Simulation summary

YRhMoO6 (P21/c) / r²SCAN / computed energy band gap: 0.98 eV
MgZnO2 (I41/amd) / QSGW with the vertex / vertex-corrected QSGW band gap: 5.16 eV / smallest direct gap in vertex-corrected quasiparticle self-consistent GW: 6.35 eV; vs lab value: MgZnO2 (alloy, P63mc): band gap = 4.5 eV (film)
Ti2HgO (R-3m) / r²SCAN / computed energy band gap: 0.00 eV
monoclinic ThI2Br2 (C2/m) / HSE / computed lowest direct bandgap: 3.89 eV / computed band gap in the presence of spin-orbit coupling: 3.60 eV